Simulation summary

At the r²SCAN level, SnMnMg (P4/nmm) shows a V/N of 21.2 Å³ per atom.
According to SG4, SnCdPb$_3$Te$_5$ (R3m) has a V/N of 31.3 Å³ per atom.
According to r²SCAN, Pt$_2$Nb (Immm) has a V/N of 15.8 Å³ per atom. Experiment gives it a volume of 15.60 Å³/atom (diffraction).
At the PET-MAD-S 1.6+D3(BJ) (machine-learned potential) level, Be$_2$Cl$_3$I (Cm) shows a V/N of 25.8 Å³ per atom.
At the r²SCAN level, SrCaC₄N₄S₄ (C2) shows a V/N of 18.3 Å³ per atom.
According to GGA-PBEsol, HgBaF$_4$ (P4/mmm) has a V/N of 16.6 Å³ per atom.
According to TM, B2PSb (P-4m2) has a V/N of 14.3 Å³ per atom.
According to r²SCAN, CuAlSe2 (P42/m) has a V/N of 26.4 Å³ per atom. Experiment gives CuAlSe2 (I-42d) a volume of 21.54 Å³/atom (diffraction).
According to HSE, Zn$_2$Ag$_3$Ca (Cmmm) has a V/N of 19.9 Å³ per atom.
At the r²SCAN level, AgCs$_2$F$_3$ (Immm) shows a V/N of 22.3 Å³ per atom.
According to rVV10, Sn$_3$S$_2$Se$_4$ (P$\bar{3}$m1) has a V/N of 25.8 Å³ per atom.
According to LDA, In4P3As (R-3m) has a V/N of 20.5 Å³ per atom.